Compound	Space group	System	measured	Functional	Remark	Result
CoRu₃Si₄	#6	-	-	PBE	-	energy of formation -0.54 eV per atom
TiSnTe	P3m1	-	-	PBE	-	lowest optical phonon at the zone centre (negative if imaginary) 69.64 cm⁻¹
hexagonal diamond (carbon)	-	pressurized to 8 GPa	C (diamond, Fd-3m) at ambient pressure: smallest direct gap = 7.12 eV (onset of direct absorption, natural diamond, optical absorption)	LDA	-	theoretical smallest direct gap 5.027 eV
Sr₂PbTiO₆	#87	-	-	PBEsol	without LO-TO splitting	top optical phonon 731 cm⁻¹
WGeSi	#12	(010) plane strained biaxially by +2.4%	-	r2SCAN	-	density of states within about 0.4 eV of the Fermi level 0.190 states/eV per atom; energy relative to the unstrained cell 22.67 meV/atom; mean in-plane stress, positive in tension 10.22 GPa
ordered In₀.₂₅Ga₀.₃₇₅Al₀.₃₇₅N	#6	-	-	r2SCAN	-	shortest distance from Al to its first shell of neighbours 1.870 Å; longest distance from Al to its first shell of neighbours 1.942 Å
wurtzite lithium iodide	-	-	LiI (Fm-3m): volume = 27.00 Å³/atom (diffraction)	PET-MAD-S 1.6 (machine-learned potential)	-	volume 32.6 Å³ per atom
Nb₃ZrCN₃	#6	(001) plane strained biaxially by -2.4%	-	PBE	-	density of states within about 0.2 eV of the Fermi level 0.327 states/eV per atom